Computed values

Q: What does GGA-PBEsol give for YNi2Si2 [I4/mmm]?
A: The unit-cell parameter a is 3.925 Å, the lattice constant c is 9.450 Å, the ρ is 5.987 g/cm^3, the average nearest-neighbor distance is 2.428 Å and the minimum nearest-neighbour distance is 2.279 Å.
In the lab, it shows a = 3.959, c = 9.55 Å (diffraction).

Task: estimate the GGA-PBE result for spinel GeFe2O4.
Answer: unit-cell parameter a 8.446 Å, ρ 5.476 g/cm^3, average nearest-neighbor distance 1.895 Å and average distance between Ge and its 4 nearest neighbours 1.803 Å
Experiment gives GeFe2O4 (Fd-3m) a = 8.411 Å (spinel) and a density of 5.51 g/cm³ (brunogeierite, calculated from X-ray cell).

Task: estimate the GGA-PBEsol result for monoclinic ordered Ge0.7Si0.3 [Cm].
Answer: unit-cell parameter a 6.865 Å, b lattice parameter 3.964 Å and lattice constant c 16.35 Å

Q: What does r²SCAN give for monoclinic Pb2SnSeTe2 [Cm]?
A: The unit-cell parameter a is 23.42 Å, the b lattice parameter is 4.495 Å, the lattice constant c is 7.892 Å, the ρ is 7.353 g/cm^3, the average nearest-neighbor distance is 3.033 Å and the cell angle beta (conventional cell) is 109.4 degrees.

Task: estimate the r²SCAN result for a Na dopant on a Hf site (Na_Hf) in trigonal HfMoCN [P3m1] (sublattice concentration 1/9).
Answer: unit-cell parameter a 2.992 Å, lattice constant c 5.738 Å, average nearest-neighbor distance at the 6-coordinate dopant site 2.391 Å and change in average atomic volume -0.303 %

Q: What does GGA-PBEsol give for a Si dopant on an Al site (Si_Al) in ZnAl2O4 spinel [Fd-3m] (12.5% Si doping)?
A: The unit-cell parameter a is 8.150 Å, the average nearest-neighbor distance at the 6-coordinate dopant site is 1.833 Å and the change in average atomic volume is 1.396 %.

Q: What does GGA-PBEsol give for a (111) film of Fe (about 12 Å thick)?
A: The unit-cell parameter a is 3.947 Å, the average nearest-neighbor distance is 2.362 Å and the thickness between the outermost atoms is 11.02 Å.

Q: What does PBE+D3(BJ) give for As substituting for Se (next to 3 Mo) in MoWSe4 [P-6m2] (1 in 16)?
A: The unit-cell parameter a is 3.286 Å, the lattice constant c is 12.53 Å, the average nearest-neighbor distance at the 3-coordinate dopant site is 2.522 Å and the change in average atomic volume is -1.062 %.

Task: estimate the GGA-PBE result for F substituting for O in Li2CuO2 [Immm] (25% F).
Answer: unit-cell parameter a 3.008 Å, b lattice parameter 3.715 Å, lattice constant c 9.458 Å, average nearest-neighbor distance at the 6-coordinate dopant site 2.078 Å and change in average atomic volume 4.883 %

Task: estimate the r²SCAN result for a Cu dopant on a Zn site (Cu_Zn) in chalcopyrite ZnGeAs2 (25% Cu doping).
Answer: unit-cell parameter a 5.636 Å, average nearest-neighbor distance at the 4-coordinate dopant site 2.358 Å and change in average atomic volume -1.552 %

Q: What does GGA-PBEsol give for a Sb substitutional (Sb_Ge) in cubic Ge [Ia-3] (6.25% Sb doping)?
A: The unit-cell parameter a is 7.030 Å, the average nearest-neighbor distance at the 4-coordinate dopant site is 2.690 Å and the change in average atomic volume is 3.572 %.

Task: estimate the GGA-PBEsol result for monoclinic TaW3Ag [Cm].
Answer: unit-cell parameter a 13.27 Å, b lattice parameter 4.552 Å, lattice constant c 2.702 Å, ρ 17.24 g/cm^3, average nearest-neighbor distance 2.702 Å and cell angle beta (conventional cell) 97.36 degrees

Q: What does r²SCAN+D3(BJ) give for orthorhombic ordered Zr0.75Ti0.25Se2 [Pmm2]?
A: The unit-cell parameter a is 3.729 Å, the b lattice parameter is 10.57 Å, the lattice constant c is 7.924 Å, the ρ is 5.067 g/cm^3, the average nearest-neighbor distance is 2.562 Å and the mean layer spacing is 7.925 Å.

Task: estimate the GGA-PBE result for orthorhombic ZnAuGe2 [Pmn2_1].
Answer: unit-cell parameter a 4.003 Å, b lattice parameter 6.515 Å, lattice constant c 5.829 Å, ρ 8.906 g/cm^3, average nearest-neighbor distance 2.664 Å and minimum nearest-neighbour distance 2.605 Å

Q: What does GGA-PBEsol give for a Cu dopant on a Mn site (Cu_Mn) in rhombohedral MnS [R-3m] (sublattice concentration 1/14)?
A: The unit-cell parameter a is 3.555 Å, the lattice constant c is 8.608 Å, the average nearest-neighbor distance at the 6-coordinate dopant site is 2.469 Å and the change in average atomic volume is -1.384 %.

Task: estimate the GGA-PBEsol result for trigonal AlBSb2 [P3m1].
Answer: unit-cell parameter a 3.977 Å and lattice constant c 6.809 Å